Computed values

When Al substituting for Si in ZnSiO3 (space group R32) (1 in 8) is calculated with DFT-PBEsol (remark: doubtful), the net μ_spin per cell is 0.171 μB and the maximum spin magnetic moment on a single atom is 0.014 μB.
We ran DFT-r2SCAN on rhombohedral PtAg3Cu4 (space group R3m) and found that its density of states N(E) averaged over approximately EF ± 0.2 eV is 0.284 states/eV per atom.
We ran DFT-PBE on a zinc-blende AlP(110) slab (space group F-43m) (t_film = 11.7 Å) and found that its ⟨dNN⟩ is 2.357 Å, its slab thickness between the outermost nuclei is 10.10 Å and its shortest nearest-neighbor distance is 2.332 Å.
We ran SevenNet-0 (machine-learned potential) on β-Sn3N4 (space group P63/m) and found that its bulk modulus B is 103 GPa. Experiment gives Sn3N4 (Fd-3m) a bulk modulus of 158 GPa (powder, high-pressure X-ray diffraction in argon).
We ran WC on a rhombohedral HfSiC2(11-20) slab (space group R3m) (t_film = 9.9 Å) and found that its valence band maximum below the vacuum level is 3.50 eV.
We ran MACE-MPA-0 (machine-learned potential) on monoclinic ordered Ta1.5Nb0.5O5 (space group Pm) and found that its volume per atom is 17.5 Å³ per atom.
We ran DFT-r2SCAN on an orthorhombic TaB(001) slab (space group Cmcm) (t_film = 7.9 Å) and found that its work function Φ is 3.62 eV. Experiment gives TaB (Cmcm) a work function of 2.89 eV.
When Ti substituting for V in rock-salt VC (space group Fm-3m) (6.25% Ti) is calculated with DFT-PBEsol, the density of states N(E) averaged over approximately EF ± 0.4 eV is 0.524 states/eV per atom.
We ran PET-OMAD-S (machine-learned potential) on a neutral missing nitrogen atom (VN) (next to 6 Ti) in rhombohedral Hf2Ti3CN4 (space group R-3m) (40-atom simulation cell, with respect to the elemental phases) and found that its E_f is 2.85 eV.
When an orthorhombic Rb2NiTe2(010) slab (space group Immm) (t_film = 16.3 Å) is calculated with DFT-PBE, the work function Φ is 3.55 eV.
When hexagonal LaZn3Pt2 (space group P6/mmm) is calculated with SevenNet-l3i5 (machine-learned potential), the bulk modulus B is 119 GPa.
When triclinic ordered Si0.75Ge0.25O2 (space group P1) is calculated with DFT-PBEsol, the heat of formation is -2.51 eV atom⁻¹.